DFT results

Calculations on zirconium dodecaboride in #225 with r2SCAN yield a G (polycrystalline average) of 217 GPa, a polycrystalline Young's modulus E of 500 GPa, a Poisson's ratio of a randomly oriented polycrystal of 0.152, a single-crystal elastic constant C11 of 450 GPa, a single-crystal elastic constant C12 of 134 GPa and a single-crystal elastic constant C13 of 134 GPa. Experimentally, it has a C11 of 443 GPa (low-temperature measurement) and a C12 of 129 GPa (low-temperature measurement).

Calculations on half-Heusler HfCoSb with BLYP yield a G (polycrystalline average) of 70.3 GPa, a polycrystalline Young's modulus E of 177 GPa, a Poisson's ratio of a randomly oriented polycrystal of 0.261, a single-crystal elastic constant C11 of 234 GPa, a single-crystal elastic constant C12 of 68.3 GPa and a single-crystal elastic constant C13 of 68.3 GPa. Measurements on HfCoSb (F-43m) find a Young's modulus of 192 GPa (sound velocities).

With r2SCAN+D3, we obtain for szomolnokite (FeSO4·H2O) in C2/c (remark: D3 may have made this false) a G (polycrystalline average) of 25.5 GPa, a polycrystalline Young's modulus E of 66.4 GPa, a Poisson's ratio of a randomly oriented polycrystal of 0.300, a single-crystal elastic constant C11 of 131 GPa, a single-crystal elastic constant C12 of 62.0 GPa and a single-crystal elastic constant C13 of 37.2 GPa.

Calculations on YAl2 in Fd-3m with HSEsol yield a G (polycrystalline average) of 70.1 GPa, a polycrystalline Young's modulus E of 166 GPa, a Poisson's ratio of a randomly oriented polycrystal of 0.184, a single-crystal elastic constant C11 of 194 GPa, a single-crystal elastic constant C12 of 34.4 GPa and a single-crystal elastic constant C13 of 34.4 GPa. Experimentally, it has a C11 of 171 GPa.

With vdW-DF-cx, we obtain for smithsonite (ZnCO3) in R-3c a G (polycrystalline average) of 55.6 GPa, a polycrystalline Young's modulus E of 146 GPa, a Poisson's ratio of a randomly oriented polycrystal of 0.312, a single-crystal elastic constant C11 of 256 GPa, a single-crystal elastic constant C12 of 113 GPa and a single-crystal elastic constant C13 of 80.0 GPa.

With revPBE, we obtain for Ca1 Zn2 in #74 a G (polycrystalline average) of 22.0 GPa, a polycrystalline Young's modulus E of 55.8 GPa, a Poisson's ratio of a randomly oriented polycrystal of 0.266, a single-crystal elastic constant C11 of 90.0 GPa, a single-crystal elastic constant C12 of 12.6 GPa and a single-crystal elastic constant C13 of 30.8 GPa.

Calculations on chalcopyrite silver gallium selenide with HSE06 yield a G (polycrystalline average) of 19.4 GPa, a polycrystalline Young's modulus E of 52.1 GPa, a Poisson's ratio of a randomly oriented polycrystal of 0.341, a single-crystal elastic constant C11 of 74.3 GPa, a single-crystal elastic constant C12 of 45.9 GPa and a single-crystal elastic constant C13 of 46.6 GPa. As measured, it has a C11 of 80.1 GPa (inelastic neutron scattering), a C12 of 51.6 GPa (inelastic neutron scattering) and a C13 of 52.6 GPa (inelastic neutron scattering).

With revTPSS, we obtain for CoCO3 in R-3c a G (polycrystalline average) of 57.7 GPa, a polycrystalline Young's modulus E of 150 GPa, a Poisson's ratio of a randomly oriented polycrystal of 0.303, a single-crystal elastic constant C11 of 252 GPa, a single-crystal elastic constant C12 of 110 GPa and a single-crystal elastic constant C13 of 80.9 GPa.

Calculations on bismuth silicon oxide in #197 with optB86b-vdW yield a G (polycrystalline average) of 34.3 GPa, a polycrystalline Young's modulus E of 87.2 GPa, a Poisson's ratio of a randomly oriented polycrystal of 0.271, a single-crystal elastic constant C11 of 129 GPa, a single-crystal elastic constant C12 of 30.8 GPa and a single-crystal elastic constant C13 of 30.8 GPa. Measurements on it find a shear modulus of 33 GPa, a Young's modulus of 84 GPa, a Poisson's ratio of 0.28, a C11 of 129.8 GPa (cubic, single crystal, 298 K) and a C12 of 29.7 GPa (cubic, single crystal, 298 K).

Calculations on Cs2HgCl4 in Pnma with optB86b-vdW yield a G (polycrystalline average) of 3.77 GPa, a polycrystalline Young's modulus E of 10.3 GPa, a Poisson's ratio of a randomly oriented polycrystal of 0.368, a single-crystal elastic constant C11 of 34.8 GPa, a single-crystal elastic constant C12 of 8.8 GPa and a single-crystal elastic constant C13 of 7.6 GPa.

Calculations on KCN in Pmmn with r2SCAN yield a G (polycrystalline average) of 6.13 GPa and a polycrystalline Young's modulus E of 16.5 GPa.

With optB86b-vdW, we obtain for Bi12 O20 Ti1 in #197 a G (polycrystalline average) of 33.2 GPa, a polycrystalline Young's modulus E of 84.2 GPa, a Poisson's ratio of a randomly oriented polycrystal of 0.269, a single-crystal elastic constant C11 of 126 GPa, a single-crystal elastic constant C12 of 28.4 GPa and a single-crystal elastic constant C13 of 28.4 GPa. Measurements on it find a C11 of 112 GPa (295 K, piezoelectric resonance) and a C12 of 28 GPa (295 K).